Calculated properties

compound  space group  system  expt.  functional  remark  result
ZrNbRe2  P4/mmm  +3.38% shear strain between [100] and [001]  -  PBEsol+DMFT  -  maximum dynamically screened moment of a d shell in the paramagnetic state 0.044 μB; maximum equal-time d-shell moment 1.689 μB; effective mass enhancement 1.008
Sr2CuInO3Se  P4/nmm  -  -  r²SCAN  -  average volume per atom 16.8 Å3/atom
C40 VSi2  -  -1% biaxial strain in the (11-20) plane  unstrained VSi2 (P6422): volume 12.82 Å³/atom (diffraction)  r²SCAN  -  average volume per atom 12.3 Å3/atom
Tl3AsSe3  R3m  at 1.5 GPa  Tl3AsSe3 (R3m) at ambient pressure: band gap 1.3 eV  HSE06  -  calculated E_g (direct) 1.001 eV
tungsten vanadium titanium carbide (WVTiC3)  P-6  -  -  r²SCAN  -  theoretical density 8.637 g/cm³; average nearest-neighbor distance ⟨d_NN⟩ 2.168 Å; a-axis length 5.069 Å; cell parameter along the c axis 2.753 Å; avg. NN distance at the V site (6 neighbors) 2.156 Å
MgP2O6  P-31m  -  -  PET-OMAD-S (machine-learned potential)  -  G_VRH 114.2 GPa; Hill-averaged Young's modulus 281.5 GPa; single-crystal elastic constant C11 487.3 GPa; single-crystal elastic constant C12 149.9 GPa; single-crystal elastic constant C13 54.87 GPa; single-crystal elastic constant C33 228.1 GPa
In3GaSe3S  Cm  at 6 GPa  -  rVV10  without LO-TO splitting  ω_max(Γ) 295 cm⁻¹
Rh5Zn  P4/mmm  -  -  PBEsol  -  D(E) averaged from about 0.2 eV below to about 0.2 eV above E_F 1.223 states/eV per atom; G_VRH 134.2 GPa; Hill-averaged Young's modulus 342.5 GPa; single-crystal elastic constant C11 470.6 GPa; single-crystal elastic constant C12 121.6 GPa; single-crystal elastic constant C13 192.7 GPa
Sn2TeSe5S  Cm  -  -  SCAN  -  conduction-band effective mass 0.43 mₑ
niobium zirconium carbide (NbZr3C4)  Pmmm  -  -  PBEsol  -  Θ_D (elastic) 736.6 K
cesium gold zinc selenide (CsAuZnSe2)  Cmme  +1.12% shear strain between [001] and [100]  -  AM05  -  total energy per atom referenced to zero strain 0.152 meV atom⁻¹; tangential stress 0.143 GPa
double perovskite Ba2ScNbO6  Fm-3m  -  -  WC  -  calculated band gap 2.73 eV
lanthanum indium copper silicide (La2InCuSi2)  P-6m2  -  -  PBEsol  -  single-crystal elastic constant C33 99.24 GPa; single-crystal elastic constant C44 53.24 GPa; directionally averaged bare plasma frequency 2.946 eV; ab-plane unscreened plasma frequency 3.413 eV; ρ × λ (directional average) 19.45 10⁻¹⁶ Ω m²; in-plane ρ_0 × λ (⊥ c) 14.88 10⁻¹⁶ Ω m²
Cd3HgS2Te2  P3m1  +2% uniaxial strain along [0001]  -  N12  without LO-TO splitting  ω_max(Γ) 268 cm⁻¹
Ba2ScO3Cl  P4/nmm  -  -  PBEsol  -  average volume per atom 18.2 Å3/atom
iron copper nitride (FeCuN)  P4/nmm  at 8 GPa  -  SevenNet-l3i5 (machine-learned potential)  -  average volume per atom 9.6 Å3/atom